| Compound | Symmetry | System | expt. | Method | Remark | Result |
|---|---|---|---|---|---|---|
| Sn2Li2C3 | R3m | at p = 4 GPa | - | GGA-PBEsol | - | cell volume per atom 13.3 Å^3/atom |
| V2Cr4O13 | Fmmm | - | - | r²SCAN | - | magnetic moment 0.42 Bohr magnetons per atom |
| Bi2Se3 | C2/c | - | Bi2Se3 (R-3m): volume = 28.38 Å³/atom (diffraction) | PBE+D3(BJ) | - | cell volume per atom 27.7 Å^3/atom |
| NiPtFe2 | P4mm | under uniaxial strain of +2% in the [001] direction | - | GGA-PBEsol | - | N(E) within ~0.4 eV of E_F 0.810 states/eV per atom; spin polarization P close to the Fermi level -41.85 %; maximum local spin moment 2.744 Bohr magnetons; E_strain 2.834 meV/atom; uniaxial stress (+ tensile, − compressive) 4.085 GPa |
| Pb3Se2Te | I4/mmm | - | - | GGA-PBE | - | cell volume per atom 31.8 Å^3/atom |
| β-quartz germanium(IV) oxide | P6_222 | - | GeO2 (P42/mnm): volume = 9.26 Å³/atom (diffraction) | MACE-MPA-0+D3(BJ) (machine-learned potential) | - | cell volume per atom 16.5 Å^3/atom |
| AlGaP2 | P3m1 | P3m1 site ordering, fraction of unlike pairs = 50% | - | PBE+D3(BJ) | doubtful: it includes the strain energy of another functional's geometry | E_rel (reference: P3m1 ordering, 38% unlike pairs) 0.783 meV/atom |
| CsLiTe2 | P63/mmc | at 1.5 GPa | - | r²SCAN | doubtful: the gap is so narrow that the bands may be crossed or inverted | calculated smallest valence-to-conduction band gap at the same k-point 0.052 eV |
| W3GeSi5 | Fmm2 | at 7.5 GPa | - | GGA-PBEsol | - | lattice parameter along the a axis 4.505 Å; unit cell dimension b 13.52 Å; c 7.804 Å; volumetric mass density 10.69 g/cm^3; mean nearest-neighbor separation 2.573 Å; minimum first-shell distance around Ge 2.597 Å |
| defect chalcopyrite mercury selenogallate | - | (001)-plane biaxial strain: +2% | - | PET-MAD-S 1.6 (machine-learned potential) | - | cell volume per atom 26.6 Å^3/atom |
| SnIn7Cu4 | P-43m | fixed Au4In7Sn cell | - | GGA-PBE | - | N(E) within ~0.4 eV of E_F 0.419 states/eV per atom |
| GaIn3PSb2As | Pmm2 | under uniaxial strain of -2% in the [001] direction | - | GGA-PBEsol | without LO-TO splitting | highest Γ-point phonon frequency 301 cm-1 |
| boron subphosphide | R-3m | under uniaxial strain of +0.5% in the [0001] direction | - | GGA-PBEsol | - | calculated smallest valence-to-conduction band gap at the same k-point 2.428 eV |
| AlInMgO4 | Imma | - | - | SevenNet-0+D3(BJ) (machine-learned potential) | - | cell volume per atom 11.3 Å^3/atom |
| NiAgAsBr | R3m | - | - | MACE-MPA-0 (machine-learned potential) | - | cell volume per atom 20.8 Å^3/atom |
| stishovite (silicon(IV) oxide) | P4_2/mnm | at p = 12 GPa | SiO2 (rutile type, P42/mnm) at ambient pressure: a = 4.18, c = 2.668 Å (single crystal, single-crystal XRD); SiO2 (stishovite, P42/mnm) at ambient pressure: density = 4.28 g/cm³ (ambient conditions) | GGA-PBE | - | lattice parameter along the a axis 4.164 Å; c 2.673 Å; volumetric mass density 4.306 g/cm^3; mean nearest-neighbor separation 1.761 Å; minimum first-shell distance around Si 1.761 Å; longest center-to-vertex distance in the Si coordination polyhedron 1.797 Å |